{"formula": "Sr2Bi2O5", "sg": "Pnma", "xc": "HSEsol", "calculated Eg^dir [eV]": 3.25}
{"formula": "CeCu2Si2", "sg": "I4/mmm", "xc": "r²SCAN", "formation energy from the elements [eV/atom]": -0.62}
{"formula": "orthorhombic BWO", "sg": "Pca21", "xc": "revTPSS", "calculated Eg^dir [eV]": 2.15}
{"formula": "Ta4AlC3 MAX phase", "xc": "BLYP", "formation energy from the elements [eV/atom]": -0.52}
{"formula": "tetraberyllium boride", "sg": "P4/nmm", "experiment": "formation enthalpy -18.8 kcal/mol (298 K)", "xc": "PBE0", "formation energy from the elements [eV/atom]": -0.01}
{"formula": "C16 Zr2Ni", "sg": "I4/mcm", "experiment": "volume 18.47 Å³/atom (diffraction)", "xc": "HSE", "V/N [Å³ per atom]": 18.4}
{"formula": "chalcopyrite cadmium tin arsenide", "xc": "GGA-PBEsol", "B0 [GPa]": 55}
{"formula": "Ga4SnSe7", "sg": "Pc", "experiment": "band gap 2.55 eV (monoclinic, single crystal)", "xc": "revPBE+D3", "remark": "D3 may have made this false", "calculated E_gap [eV]": 1.86}
{"formula": "beta-NbPt3", "xc": "r²SCAN-L", "formation energy from the elements [eV/atom]": -0.67}
{"formula": "Ti2CS", "sg": "P63/mmc", "experiment": "longitudinal speed of sound 8.2 km/s (hexagonal 211 MAX phase, ceramic, 300 K, ultrasonic echo-pulse), transverse speed of sound 5.2 km/s (hexagonal 211 MAX phase, ceramic, 300 K, ultrasonic echo-pulse), Debye temperature 745 K (hexagonal 211 MAX phase, ceramic, 300 K, from elastic constants, ultrasonic time-of-flight)", "xc": "OFR2", "P-wave velocity [km s⁻¹]": 8.97, "S-wave velocity VS [km s⁻¹]": 5.45, "Debye temp. [K]": 775}
{"formula": "Mn3B4", "sg": "Immm", "experiment": "ordered moment 0.44 μB (powder, for Mn, Mn at 4(g) site, neutron diffraction)", "xc": "GGA-PBEsol", "local spin moment on Mn [Bohr magnetons]": 1.51}
{"formula": "CaAlSiN3", "sg": "Cc", "experiment": "CaAlSiN3 (Cmc21): optical gap 5.3 eV (powder, absorption edge, approximate, diffuse reflection)", "xc": "RPBE", "calculated E_gap [eV]": 3.47}
{"formula": "LiSrBO3", "sg": "P21/c", "experiment": "LiSrBO3 (P21/c): optical gap 5.81 eV (powder, sol-gel phosphor host, Gd-doped samples studied, diffuse reflectance)", "xc": "r²SCAN", "calculated E_gap [eV]": 5.16}
{"formula": "α-germanium monotelluride", "sg": "R3m", "experiment": "formation enthalpy -32.64 kJ/mol (298 K)", "xc": "r²SCAN+D4", "formation energy from the elements [eV/atom]": -0.04}
{"formula": "C14 TiCr2", "sg": "P63/mmc", "xc": "revTPSS", "elastic stiffness c33 [GPa]": 320, "elastic stiffness c44 [GPa]": 62.4, "elastic stiffness c66 [GPa]": 96.1}
{"formula": "Ti5Si3", "sg": "P63/mcm", "experiment": "formation enthalpy -579 kJ/mol (hexagonal)", "xc": "AM05", "formation energy from the elements [eV/atom]": -0.85}
{"formula": "CuSe3Br", "sg": "Pmna", "xc": "r²SCAN", "formation energy from the elements [eV/atom]": -0.19}
{"formula": "Tl6SeI4", "sg": "P4/mnc", "case": "on the r2SCAN+rVV10 structure", "experiment": "band gap 1.86 eV (tetragonal, direct)", "xc": "B3LYP", "remark": "it relaxed far from the starting structure", "calculated E_gap [eV]": 2.39}
{"formula": "isoferroplatinum (FePt3)", "experiment": "formation enthalpy -82.78 kJ/mol, or -0.2145 eV/atom (high-temperature direct synthesis calorimetry)", "xc": "MACE-MPA-0 (a learned potential that was trained on PBE), at its own relaxed structure and not DFT's", "formation energy from the elements [eV/atom]": -0.21}
{"formula": "gadolinium calcium oxyborate", "sg": "Cm", "experiment": "size of the birefringence 0.033 (single crystal, at 1064 nm)", "xc": "B3LYP", "remark": "of the electrons alone, at long wavelengths", "optical refractive index": 1.70, "birefringence magnitude": 0.0357}
{"formula": "dithallium tritelluride", "sg": "Cc", "experiment": "volume 32.91 Å³/atom (diffraction)", "xc": "rVV10", "V/N [Å³ per atom]": 36.7}
{"formula": "BeI2", "sg": "I41/acd", "experiment": "volume 33.01 Å³/atom (diffraction)", "xc": "rVV10", "V/N [Å³ per atom]": 33.2}
{"formula": "C14 GdRu2", "experiment": "formation enthalpy -65.1 kJ/mol (powder, direct synthesis calorimetry)", "xc": "BEEF-vdW", "formation energy from the elements [eV/atom]": -0.26}
{"formula": "tetragonal Cr5Si3", "experiment": "a = 9.17, c = 4.636 Å (tetragonal, X-ray diffraction)", "xc": "r²SCAN+rVV10", "a [Å]": 9.143, "c-axis lattice parameter [Å]": 4.621}